DFT results

At the PBEsol level, NbTaO$_{5}$ (space group Pm) (remark: without LO-TO splitting) shows a highest Γ-point phonon frequency of 829 cm-1. At the PET-OMAD-S (machine-learned potential) level, Si7C3 (space group R3m) (remark: without LO-TO splitting) shows a highest Γ-point phonon frequency of 774 cm-1. According to PBE, MgCaAsBr (space group Pmm2) (on the lattice of CaMgAsI) (remark: without LO-TO splitting) has a highest Γ-point phonon frequency of 320 cm-1. According to PET-OMAD-S (machine-learned potential), 2H-InAs (+3% biaxial strain in the (0001) plane, other dimensions held) (remark: without LO-TO splitting) has a highest Γ-point phonon frequency of 192 cm-1. Measurements on InAs (P63mc) find a highest zone-centre phonon of 217.2 cm⁻¹ (nanostructure, 78 K, Raman scattering). According to PET-OMat-S (machine-learned potential), tetragonal HfO$_{2}$ (+1.5% shear strain between [001] and [100]) (remark: without LO-TO splitting) has a highest Γ-point phonon frequency of 659 cm-1. In experiments on unstrained HfO2 (P21/c), the highest zone-centre phonon is 773 cm⁻¹ (Raman scattering). At the MACE-MPA-0 (machine-learned potential) level, MgCu4O5 (space group R3m) (remark: without LO-TO splitting) shows a highest Γ-point phonon frequency of 540 cm-1. At the GFN1-xTB (tight binding) level, W$_{6}$Ta (space group I4/mmm) (remark: without LO-TO splitting) shows a highest Γ-point phonon frequency of 215 cm-1. According to MACE-MPA-0 (machine-learned potential), CdZnCa$_{8}$O$_{10}$ (space group R-3m) (remark: without LO-TO splitting) has a highest Γ-point phonon frequency of 517 cm-1. According to PET-OMat-S (machine-learned potential), Ge$_{2}$Sc$_{2}$Te$_{5}$ (space group Cm) (remark: without LO-TO splitting) has a highest Γ-point phonon frequency of 209 cm-1. According to SevenNet-l3i5+D3(BJ) (machine-learned potential), GdOBr (space group P4/nmm) (-2% biaxial strain in the (001) plane) (remark: without LO-TO splitting) has a highest Γ-point phonon frequency of 514 cm-1. According to PET-OMat-S (machine-learned potential), Ni4SiGe3 (space group Pmn21) (remark: without LO-TO splitting) has a highest Γ-point phonon frequency of 362 cm-1. At the PBE level, Sc2H3P3O9 (space group P63/m) (remark: without LO-TO splitting) shows a highest Γ-point phonon frequency of 2424 cm-1. According to PET-MAD-S 1.6 (machine-learned potential), ZnAu$_{2}$ (space group Fd-3m) (remark: without LO-TO splitting) has a highest Γ-point phonon frequency of 246 cm-1. According to SevenNet-0 (machine-learned potential), half-Heusler BiNiY (space group F-43m) (remark: without LO-TO splitting) has a highest Γ-point phonon frequency of 151 cm-1. According to vdW-DF-cx, ordered CdS$_{0.5}$Se$_{0.5}$ (space group P-4m2) (+1.5% biaxial strain in the (001) plane) (remark: without LO-TO splitting) has a highest Γ-point phonon frequency of 256 cm-1. According to PBE, Pb$_{2}$Fe (space group P4$_{2}$/mnm) (remark: doubtful; without LO-TO splitting) has a highest Γ-point phonon frequency of 224 cm-1. At the PBEsol level, Ga2AlP2Sb (space group Imm2) (on the lattice of Ga2AlAs2Sb) (remark: without LO-TO splitting) shows a highest Γ-point phonon frequency of 367 cm-1. At the EAM (force field) level, tetra-auricupride (CuAu) (+2% biaxial strain in the (001) plane) (remark: without LO-TO splitting) shows a highest Γ-point phonon frequency of 198 cm-1. According to EAM (force field), PdCuAl2 (space group P-3m1) (remark: without LO-TO splitting) has a highest Γ-point phonon frequency of 258 cm-1. At the PBEsol level, a sheet of HfSeTe (remark: without LO-TO splitting) shows a highest Γ-point phonon frequency of 212 cm-1. According to spline MEAM (force field), R8 Si (space group R-3) (+0.5% biaxial strain in the (0001) plane) (remark: doubtful: this method may have relaxed the cell to another structure than the given one; without LO-TO splitting) has a highest Γ-point phonon frequency of 561 cm-1. In the lab, unstrained Si (Fd-3m) shows a highest zone-centre phonon of 520 cm⁻¹ (Raman scattering). At the PBEsol level, CoNiAl2 (space group P4/mmm) (remark: without LO-TO splitting) shows a highest Γ-point phonon frequency of 387 cm-1. According to PET-OMat-S (machine-learned potential), TiP-type ZrAs (space group P6$_{3}$/mmc) (remark: without LO-TO splitting) has a highest Γ-point phonon frequency of 253 cm-1. At the rigid-ion Morse (force field) level, Ti$_{3}$Ca$_{2}$BaO$_{9}$ (space group Cmmm) (remark: without LO-TO splitting) shows a highest Γ-point phonon frequency of 794 cm-1. According to SevenNet-l3i5 (machine-learned potential), Ni$_{3}$PtGe$_{2}$Si$_{2}$ (space group Pm) (remark: without LO-TO splitting) has a highest Γ-point phonon frequency of 373 cm-1. According to SevenNet-l3i5 (machine-learned potential), ordered Al$_{0.75}$In$_{0.25}$P (space group P-43m) (+1% biaxial strain in the (001) plane, other dimensions held) (remark: without LO-TO splitting) has a highest Γ-point phonon frequency of 383 cm-1. At the PET-OMAD-S (machine-learned potential) level, InCaAs (space group P-62m) (on the lattice of CaAgAs) (remark: without LO-TO splitting) shows a highest Γ-point phonon frequency of 232 cm-1. According to PBEsol, alpha-Si3N4 (space group P31c) (-1.5% biaxial strain in the (10-10) plane, other dimensions held) (remark: without LO-TO splitting) has a highest Γ-point phonon frequency of 1050 cm-1. Experimentally, unstrained Si3N4 (P31c) has a highest zone-centre phonon of 1034 cm⁻¹ (powder, Raman spectroscopy at room temperature). According to PET-OMAD-S (machine-learned potential), zinc-blende GaAs (space group F-43m) (-1.5% uniaxial strain along [111]) (remark: without LO-TO splitting) has a highest Γ-point phonon frequency of 262 cm-1. In experiments on unstrained GaAs (F-43m), the highest zone-centre phonon is 268.2 cm⁻¹ (far-infrared ellipsometry). At the GFN1-xTB (tight binding) level, ordered Ga$_{0.125}$Al$_{0.875}$P (space group Pm) (remark: without LO-TO splitting) shows a highest Γ-point phonon frequency of 385 cm-1. At the SevenNet-0 (machine-learned potential) level, ScVLi$_{2}$O$_{4}$ (space group P2/m) (remark: without LO-TO splitting) shows a highest Γ-point phonon frequency of 522 cm-1. At the PBE level, double perovskite NbYBa$_{2}$O$_{6}$ (+1.5% biaxial strain in the (110) plane) (remark: without LO-TO splitting) shows a highest Γ-point phonon frequency of 758 cm-1. Experimentally, unstrained NbYBa2O6 (Fm-3m) has a highest zone-centre phonon of 806 cm⁻¹ (powder, Raman).